{"compound": "monoclinic CdNi3O4", "space_group": "C2/m", "method": "DFT-PBEsol", "cell volume per atom [Å3/atom]": 9.8}
{"compound": "W3VSe6Te2", "space_group": "P3m1", "method": "PBE+D3(BJ)", "density of states within about 0.4 eV of the Fermi energy [states/eV per atom]": 0.174, "spin polarization near the Fermi level [%]": -25.25, "largest local spin magnetic moment μ_spin [μB]": 0.844}
{"compound": "SrAl2HfO6", "space_group": "R32", "method": "DFT-PBE", "calculated Eg [eV]": 3.67}
{"compound": "MnVP2", "space_group": "Pmn21", "method": "DFT-PBEsol", "density of states within about 0.2 eV of the Fermi energy [states/eV per atom]": 0.741}
{"compound": "MgZnSe2", "space_group": "P63mc", "system": "+3.6% biaxial strain in the (0001) plane", "method": "DFT-PBEsol", "E_strain [meV/atom]": 17.38, "direction-averaged in-plane stress σip (positive for tension) [GPa]": 2.890}
{"compound": "orthorhombic CoPtSi2", "space_group": "Pmc2_1", "system": "ε_[100] = +2.4%, uniaxial", "method": "DFT-PBEsol", "density of states within about 0.2 eV of the Fermi energy [states/eV per atom]": 0.195}
{"compound": "orthorhombic CoFe2", "space_group": "Fmmm", "system": "biaxial ε∥ = +0.75%, (010) plane", "method": "DFT-PBEsol", "a-axis lattice constant [Å]": 2.810, "cell length b [Å]": 3.945, "unit-cell edge length c [Å]": 11.96, "density [g/cm^3]": 8.547, "average nearest-neighbour interatomic distance [Å]": 2.422, "min. Co–1NN distance [Å]": 2.422}
{"compound": "tetragonal Co4MnNi3", "space_group": "P-4m2", "system": "biaxial ε∥ = +1.6%, (100) plane", "method": "MEAM (force field)", "E_strain [meV/atom]": 4.066, "direction-averaged in-plane stress σip (positive for tension) [GPa]": 3.564}
{"compound": "hexagonal Al9Co3Si", "space_group": "P6_3/mmc", "method": "DFT-PBE", "heat of formation [eV/atom]": -0.36}
{"compound": "cubic MnZn", "space_group": "Pm-3m", "method": "RPBE", "remark": "not the ground state", "density of states within about 0.2 eV of the Fermi energy [states/eV per atom]": 0.677, "average electron speed at the Fermi level [10⁵ m/s]": 3.546, "spin polarization near the Fermi level [%]": -19.03, "stiffness matrix element C11 [GPa]": 46.85, "stiffness matrix element C12 [GPa]": 58.87, "stiffness matrix element C44 [GPa]": 96.84}
{"compound": "trigonal ordered InTe0.25Se0.5S0.25", "space_group": "P3m1", "method": "r2SCAN+D3(BJ)", "orientationally averaged effective hole mass (harmonic average) [m0]": 0.203}
{"compound": "CaCu5-type Co5La", "method": "DFT-PBEsol", "cell volume per atom [Å3/atom]": 13.8, "experiment": "volume = 14.96 Å³/atom (diffraction)"}